DFT results

At the r2SCAN level, trigonal Rh-Au-Sn compound RhAuSn2 (P-3m1, #164) shows an E_form of -0.34 eV atom⁻¹.
At the PBE level, Al2AsSb (R3m) (+0.75% biaxial strain in the (0001) plane) shows a lowest q = 0 optical phonon frequency ν_opt (minus sign if imaginary) of 60.50 cm⁻¹.
According to PBE, NaCl-type mercury telluride has an average DOS within approximately ±0.2 eV of the Fermi level of 0.634 states/eV per atom and an average Fermi velocity of 7.575 10⁵ m/s.
According to MACE-MPA-0 (machine-learned potential), Cu12Sn3Sb (Pmm2) has a bulk elastic modulus of 104 GPa.
At the PBE+D3(BJ) level, orthorhombic vanadium molybdenum sulfide (VMo3S8) (Imm2, #44) shows a V/N of 17.0 Å³ per atom.
At the PBE level, rhombohedral lithium hafnium molybdenum oxide (Li2HfMoO6) (R3, #146) shows a calculated band gap of 2.50 eV.
At the PBEsol level, cubic zirconium nitride shows an average DOS within approximately ±0.2 eV of the Fermi level of 0.326 states/eV per atom and an average Fermi velocity of 10.37 10⁵ m/s.
At the r2SCAN+rVV10 level, orthorhombic yttrium scandium indium nitride (YScInN3) (Imm2, #44) (under +3.6% shear between [001] and [100]) shows a calculated band gap of 1.61 eV.
At the PBE level, orthorhombic Ni-Al compound NiAl2 (Immm, #71) (biaxial ε_∥ = -1.6%, (001) plane) shows a V/N of 13.4 Å³ per atom.
According to LDA, rhombohedral K2Li2AsBr (R3m, #160) has an E_form of -0.91 eV atom⁻¹.
At the r2SCAN+rVV10 level, monoclinic ordered GeSe0.75Te0.25 (Pm, #6) (biaxial ε_∥ = -2%, (001) plane) shows a V/N of 24.1 Å³ per atom.
At the MACE-MPA-0 (machine-learned potential) level, orthorhombic Co-Cu compound CoCu3 (Cmmm, #65) shows a V/N of 11.7 Å³ per atom.
According to PBE+D3(BJ), ScB7N8 (Pmm2) has an average DOS within approximately ±0.4 eV of the Fermi level of 0.093 states/eV per atom.
At the PBEsol level, RuCoNiSi6 (P3m1) (+2.25% shear strain between [11-20] and [0001]) shows an average DOS within approximately ±0.2 eV of the Fermi level of 0.351 states/eV per atom, an E_strain of 1.096 meV/atom and a τ of 1.198 GPa.
At the PBEsol level, cubic perovskite CsCdF3 (Pm-3m) (+2% biaxial strain in the (111) plane) (remark: doubtful) shows a m_h* (harmonic average over directions) of 1.040 m_0.
According to SevenNet-l3i5 (machine-learned potential), hexagonal Zn3PAs (P-6m2, #187) has a bulk elastic modulus of 68 GPa.
At the r2SCAN level, trigonal aluminum gallium arsenide (AlGa2As3) (P3m1, #156) shows an E_form of -0.52 eV atom⁻¹.
According to r2SCAN+D4+SOC, CuPt-ordered GaSb0.5As0.5 (remark: doubtful) has an average DOS within approximately ±0.2 eV of the Fermi level of 0.012 states/eV per atom.
At the PET-OMat-S (machine-learned potential) level, Ni2InSn (Fm-3m) (+2% biaxial strain in the (001) plane) shows a V/N of 16.0 Å³ per atom.
At the LDA level, monoclinic ordered Hf0.5Zr0.5O2 (Pc, #7) (biaxial ε_∥ = +2%, (100) plane) shows a CBM effective mass of 1.14 m_0.
At the PBE level, tetragonal tungsten triselenide (WSe3) (P4/ncc, #130) shows a calculated min. direct gap of 0.434 eV.
According to PBEsol, Ga2NP (Pm) (-2% biaxial strain in the (100) plane) has a unit-cell edge length a of 6.171 Å, a b-axis length of 3.435 Å, a unit cell dimension c of 11.36 Å, a D_calc of 5.086 g/cc, a nearest-neighbor distance averaged over all atoms of 2.058 Å and a shortest N nearest-neighbour distance of 1.929 Å.
According to MACE-MPA-0 (machine-learned potential), cubic Fe-Mn compound Fe3Mn (Pm-3m, #221) has a Hill shear modulus of 95.92 GPa, a VRH Young's modulus of 219.7 GPa, a C11 of 177.6 GPa, a C12 of 65.94 GPa, a C44 of 137.8 GPa and a ν_H of 0.145.
Experimentally, CuCr2O4 (Fddd) has an ordered moment of 2.61 μB (for Cr, 2 K, neutron powder diffraction). According to revPBE, orthorhombic copper chromite (CuCr2O4) (Imma, #74) has a maximum local spin moment of 2.148 Bohr magnetons.
At the r2SCAN level, hexagonal ordered ZnS0.25Se0.75 (P-6m2, #187) shows a lowest q = 0 optical phonon frequency ν_opt (minus sign if imaginary) of -102.9 cm⁻¹.
According to GW (G0W0@PBE), tetragonal lead titanate has a calculated min. direct gap of 3.903 eV.
At the rev-vdW-DF2 level, FeSe (Cmme) (+3% uniaxial strain along [010], other dimensions held) shows a nearest-neighbor distance averaged over all atoms of 2.338 Å, a shortest Fe nearest-neighbour distance of 2.338 Å and a d_max from Fe to its first coordination shell of 2.667 Å.
At the rSCAN level, tetragonal titanium tantalum oxide (TiTaO4) (P-4m2, #115) (lattice fixed to that of ScTaO4) shows an average DOS within approximately ±0.2 eV of the Fermi level of 0.415 states/eV per atom, a spin polarisation in the vicinity of the Fermi level of 80.09 % and a maximum local spin moment of 0.762 Bohr magnetons.
At the PBE level, monoclinic Rh-Cu-Al compound RhCu2Al6 (C2/m, #12) (under 15 GPa pressure) (remark: doubtful) shows an average DOS within approximately ±0.2 eV of the Fermi level of 0.263 states/eV per atom.
According to PET-OMat-S (machine-learned potential), orthorhombic strontium lanthanum niobium oxide (Sr2LaNbO6) (Pmm2, #25) (biaxial ε_∥ = -1.5%, (001) plane) has a V/N of 17.9 Å³ per atom.
According to PBEsol, orthorhombic InSbPAs (Pmm2, #25) (biaxial ε_∥ = +1.5%, (010) plane) has a V/N of 22.9 Å³ per atom.
At the PBEsol level, orthorhombic ZrMoSiGe (Pmmm, #47) (under 12 GPa pressure) shows an average DOS within approximately ±0.2 eV of the Fermi level of 0.521 states/eV per atom and an average Fermi velocity of 5.719 10⁵ m/s.